Crystal & Space group & Case & observed & Functional & Result \\
\hline
Tl2FeBrF4 & P4/mmm & - & - & r2SCAN & volume 19.5 Å³ per atom \\
CdIn$_{2}$P$_{3}$H$_{3}$Se & Cmc2$_{1}$ & - & - & r2SCAN & least direct gap in r2SCAN, from whose bands the model starts 1.67 eV \\
LiBe$_{2}$F$_{5}$ & P2$_{1}$ & - & - & r2SCAN & volume 10.8 Å³ per atom \\
AlSiSe$_{3}$ & P$\bar{3}$1m & temperature: 300 & - & r²SCAN+D4 & lattice thermal conductivity in r2SCAN with dispersion forces at 300 K in the best direction 10.9 W/(m K); ratio of the lattice thermal conductivity in r2SCAN with dispersion forces at 300 K in the best direction to that in the worst 8.1; mean lattice thermal conductivity with one isotope of each element at 300 K by the Boltzmann equation in r2SCAN 7.91 W/(m K); mean width of the phonons, as a share of their frequency, in r2SCAN with dispersion forces at 300 K 1.9 %; share of the heat-carrying phonons' scattering that is by four-phonon collisions at 300 K by the Boltzmann equation in r2SCAN 4 %; free path beyond which half of the heat is carried at 300 K by the Boltzmann equation in r2SCAN 55.2 nm \\
Li2HgGeO4 & I-42m & - & - & r2SCAN & volume 11.8 Å³ per atom \\
TaVH$_{4}$ & P4/mmm & - & - & r2SCAN & formation energy -0.20 eV per atom \\
NaCl-type ZrSe & - & - & - & r2SCAN & magnetic moment 0.00 μB per atom \\
CsSbSCl$_{2}$ & Cm & - & - & HSE06 & computed least direct gap 1.04 eV \\
In$_{4}$Te$_{3}$SeCl$_{4}$ & Pm & - & - & r²SCAN+rVV10 & magnetic moment 0.00 μB per atom \\
diboron trisulfide & P6$_{3}$/mcm & - & B2S3 (P21/c): volume = 20.04 Å³/atom (diffraction) & r2SCAN & volume 19.4 Å³ per atom \\
Hf$_{2}$TcAl & Fm$\bar{3}$m & - & - & PBEsol & phonon-limited resistivity at 300 K along the best direction 40.62 μΩ cm; ratio of the highest to the lowest resistivity by direction 1.00; phonon-limited resistivity at 77 K by Ziman's formula 6.81 μΩ cm; rise of the phonon-limited resistivity with temperature at 300 K 0.36 % per K; Drude lifetime of the electrons at 300 K 13.0 fs; plasma energy in PBEsol 3.05 eV \\
MnCoCuGe$_{2}$ & Pmma & - & - & r2SCAN & formation energy -0.09 eV per atom \\
Tl2MnTcCl6 & C2/m & - & - & r²SCAN+rVV10 & density-of-states mass of the electrons 2.87 mₑ; electron mass in the lightest direction 2.15 mₑ; electron mass in the heaviest direction 10.53 mₑ; electrons' distance to the next band at their edge 0.26 eV; density-of-states mass of the holes 3.58 mₑ; hole mass in the lightest direction 2.99 mₑ \\
RbAc$_{2}$CuSeS$_{3}$ & Cmcm & - & - & PBEsol & volume 28.6 Å³ per atom \\
Ca2SnI6 & R-3 & - & - & HSE06 & computed least direct gap 3.81 eV \\
magnesium indium telluride & P$\bar{4}$2m & - & - & r²SCAN+rVV10 & magnetic moment 0.00 μB per atom \\
Li2IrAl & F-43m & - & - & PBEsol & logarithmic mean energy of the phonons that couple 17.9 meV; product of λ and the phonons' mean square energy 217 meV² \\
neodymium tantalate & P2$_{1}$ & - & NdTaO4 (C2/c): volume = 13.12 Å³/atom (diffraction) & r2SCAN & volume 13.3 Å³ per atom \\
KSrNi$_{2}$P$_{2}$ & P$\bar{3}$m1 & - & - & r2SCAN & formation energy -0.66 eV per atom \\
NaSrSb & Pnma & - & - & HSE06+D3 & computed least direct gap 1.62 eV; density 4.35 g/cm³; energy above competing phases 8 meV/atom \\
Rb$_{2}$Ni$_{3}$S$_{4}$ & Fmmm & temperature: 600, bands: hse06, doping: 21 & - & Boltzmann transport with scattering in proportion to the density of states (r²SCAN's bands fitted to HSE06's, with spin-orbit coupling) & Seebeck coefficient with 10²¹ electrons per cm³ at 600 K, with scattering in proportion to the density of states -88 μV/K; Seebeck coefficient with 10²¹ holes per cm³ at 600 K, with scattering in proportion to the density of states 101 μV/K \\
KB2PO6 & Pna21 & - & - & r²SCAN+rVV10 & formation energy -2.51 eV per atom \\
Zr6ReSb2 & P-62m & wavelength: 633, thickness: 10 & - & PBEsol, from the optical spectrum & plasma energy of the free electrons 2.62 eV \\
Li$_{2}$Al$_{3}$Sn & P4/mmm & - & - & r2SCAN & magnetic moment 0.00 μB per atom \\
RbNbS$_{3}$ & Cmc2$_{1}$ & - & - & r²SCAN+rVV10 & volume 25.8 Å³ per atom \\
Zr$_{2}$AlN & P6$_{3}$/mmc & - & - & r2SCAN & magnetic moment 0.00 μB per atom \\
RaGaReN$_{4}$ & I$\bar{4}$ & - & - & PBEsol & volume 18.5 Å³ per atom \\
La2URu3 & P63/mmc & - & - & PBEsol & spin polarisation of the current, negative for the minority spin 0.0 % \\
Ti$_{3}$In$_{4}$ & P4/mbm & - & - & PBEsol, from the Fermi surface & mean plasma frequency 1.96 eV \\
Y$_{2}$AlSi$_{3}$ & Imm2 & - & - & linear response in r²SCAN & electron-phonon coupling λ in r2SCAN 0.53 \\
half-Heusler TaIrGe & - & - & - & PBE & magnetic moment 0.00 μB per atom \\
Mg4Ti4C3O5 & R-3m & - & - & r2SCAN & volume 9.8 Å³ per atom \\